Computed values

1. ordered Cd0.5Zn0.5O [R3m, #160]: PET-OMat-S (machine-learned potential) mean atomic volume 14.6 Å3/atom
2. Li2CaSiO4 [P3121]: HSE06@PBE calculated direct band gap 6.896 eV
3. TaW2ReS8 [P2/m, #10]: r²SCAN+D3(BJ) formation energy -0.73 eV atom⁻¹
4. MgZn2O3 [Cmc21, #36]: PBE formation energy -1.85 eV atom⁻¹
5. ordered W0.5Mo0.5O3, two-dimensional crystal: revTPSS (remark: doubtful) electron affinity (EA) 6.95 eV
6. rutile TiO2 [P42/mnm, #136], (110)-plane biaxial strain: +1.5%: PET-MAD-S 1.6 (machine-learned potential) strain energy per atom 8.142 meV/atom, ⟨σ_∥⟩ (tension positive) 8.185 GPa
7. AlGaHfMoO8 [Cm, #8], (010)-plane biaxial strain: -2.4%: vdW-DF-C09 calculated energy band gap 1.62 eV
8. ZrSn3S8, two-dimensional crystal, under an in-plane biaxial strain of -1.2%: LDA hole conductivity effective mass (directional harmonic mean) 0.339 m_e
9. Co [Im-3m]: LDA electronic density of states near the Fermi level (within about 0.2 eV) 1.528 states/eV per atom, Fermi-surface average of v_F 2.999 10⁵ m/s, DOS spin polarization near E_F -80.70 %, maximum site-projected spin moment 1.699 μ_B; vs measured: Co (Im-3m): ordered moment 1.7 μB (film, for Co)
10. GeSe, two-dimensional crystal, under an in-plane biaxial strain of +1.5%: WC calculated direct band gap 1.196 eV
11. Sc2PtGa [Fm-3m, #225]: PBE electronic density of states near the Fermi level (within about 0.2 eV) 0.596 states/eV per atom, Fermi-surface average of v_F 4.734 10⁵ m/s
12. Sr6PbSnO2 [P4/mmm, #123], under uniaxial strain of +1% in the [100] direction: LDA strain energy per atom 0.689 meV/atom, axial stress under uniaxial loading (tensile positive) 0.927 GPa
13. Ga2AlC2 [I4/mmm]: MACE-MPA-0 (machine-learned potential) (remark: doubtful: it relaxed to a cell whose proportions differ from the given one's by over 8%) incompressibility 113 GPa
14. 4H-SiC [P63mc], at 5 GPa: PBE mean atomic volume 10.3 Å3/atom; vs measured: SiC (R3m) at ambient pressure: volume 10.33 Å³/atom (diffraction)
15. MnZn [Pm-3m, #221]: PBE electronic density of states near the Fermi level (within about 0.2 eV) 0.561 states/eV per atom, Fermi-surface average of v_F 3.225 10⁵ m/s, DOS spin polarization near E_F -4.03 %, maximum site-projected spin moment 2.947 μ_B; vs measured: Mn0.50Zn0.50 (alloy, β1, CsCl type, Pm-3m): ordered moment 3.4 μB (for Mn, canted, total Mn moment, neutron diffraction)
16. ordered Pd2Ge0.5Si0.5 [P-6, #174]: WC electronic density of states near the Fermi level (within about 0.4 eV) 0.209 states/eV per atom
17. rock-salt ZrN [Fm-3m, #225]: r2SCAN incompressibility 265 GPa; vs measured: bulk modulus 216 GPa (single crystal, from measured single-crystal elastic constants)
18. Co2GaSn [P4/mmm, #123]: PBE net magnetization 0.35 μB/atom
19. ordered In0.5Ga0.5N [P-4m2, #115]: PBE+D4 mean atomic volume 13.4 Å3/atom
20. KLaNb2O6 [P4/mmm, #123], (100)-plane biaxial strain: +0.5%: PBE electronic density of states near the Fermi level (within about 0.2 eV) 0.297 states/eV per atom, strain energy per atom 0.691 meV/atom, ⟨σ_∥⟩ (tension positive) 1.855 GPa
21. MnPtNi6 [P4/mmm, #123]: PBEsol electronic density of states near the Fermi level (within about 0.2 eV) 1.579 states/eV per atom, DOS spin polarization near E_F -31.13 %, maximum site-projected spin moment 3.097 μ_B
22. CeAg2P2 [P4/nmm, #129]: SCAN (remark: doubtful) electronic density of states near the Fermi level (within about 0.2 eV) 1.464 states/eV per atom, DOS spin polarization near E_F 85.26 %
23. D019 Ti3Al, (0001) biaxial strain, ε_∥ = -2.25%, ε_⊥ = 0: EAM (force field) strain energy per atom 16.92 meV/atom, ⟨σ_∥⟩ (tension positive) -7.450 GPa
24. CsHgSe [Cmcm, #63]: MACE-MPA-0 (machine-learned potential) (remark: doubtful: it relaxed to a cell whose proportions differ from the given one's by over 8%) formation energy -0.52 eV atom⁻¹